First-principles data

Within r2SCAN, CuNiRh (space group P3m1, No. 156) is found to have an E_form of 0.06 eV/atom.

Within WC, NiScLiGe (space group F-43m, No. 216) is found to have an orientationally averaged effective hole mass (harmonic average) of 0.391 m₀.

CdZrSeO6 (space group P312) (on the lattice of CdTiSeO6) was studied in B1WC, where its computed bandgap equals 3.27 eV.

As measured, unstrained YTaO4 (C2/c) has a band gap of 5.0 eV (transmittance). M'-YTaO4 (space group P2/c) (+1.5% shear strain between [010] and [100]) was studied in PBEsol, where its computed direct band gap equals 4.424 eV.

When SrLiAs (Pnma) is measured, the volume is 23.13 Å³/atom (295 K, diffraction). SrLiAs (space group P-6m2, No. 187) was studied in LDA, where its atomic volume equals 22.7 Å^3/atom.

SnBa2 (space group I4/mmm, No. 139) was studied in PBEsol (remark: doubtful), where its bare c-axis plasma frequency ωp,c equals 2.287 eV.

Within PET-OMAD-S (machine-learned potential), CGeSi4 (space group P3m1, No. 156) (remark: without LO-TO splitting) is found to have a highest optical phonon frequency at Γ of 727 1/cm.

Within PBEsol, ZrBi2ZnO6 (space group R3, No. 146) is found to have an electron effective mass of 0.72 m₀.